{"formula": "rock-salt manganous oxide", "sg": "Fm3̄m", "experimental value": "zone-centre LO phonon 552 cm⁻¹ (infrared reflectivity oscillator fit)", "xc": "DFT-PBE", "remark": "the highest of several in any direction", "LO(Γ) frequency [1/cm]": 427}
{"formula": "Ba2B6O9(OH)4", "sg": "P21", "experimental value": "volume 9.86 Å³/atom (296 K, diffraction)", "xc": "r²SCANh", "cell volume per atom [Å^3/atom]": 9.9}
{"formula": "FeOCl", "sg": "Pmmn", "xc": "rVV10", "single-crystal elastic constant C33 [GPa]": 38.9, "single-crystal elastic constant C44 [GPa]": 14.2, "single-crystal elastic constant C66 [GPa]": 45.3}
{"formula": "MnSiO3", "sg": "P21/c", "experimental value": "bulk modulus 102 GPa (clinopyroxene P21/c)", "xc": "vdW-DF2, Reuss's bound, as under hydrostatic pressure", "incompressibility [GPa]": 53}
{"formula": "wurtzite-stannite Cu₂MgSiS₄", "experimental value": "volume 18.83 Å³/atom (293 K, diffraction)", "xc": "DFT (LDA)", "cell volume per atom [Å^3/atom]": 17.8}
{"formula": "BaCuSF", "sg": "P4/nmm", "experimental value": "a = 4.123, c = 9.033 Å", "xc": "B3LYP", "cell parameter a [Å]": 4.187, "c-axis lattice parameter [Å]": 9.218}
{"formula": "CuV2S4", "sg": "Fd-3m", "experimental value": "a = 9.824 Å (spinel)", "xc": "DFT-PBE", "cell parameter a [Å]": 9.836}
{"formula": "lithium palladium boride Li₂Pd₃B", "sg": "P4₃32", "experimental value": "Debye temperature 221 K (polycrystal, calorimetric, normal state in 7 T, relaxation calorimetry)", "xc": "BEEF-vdW", "longitudinal velocity of sound [km/s]": 4.56, "shear-wave speed [km/s]": 1.99, "θD [K]": 275}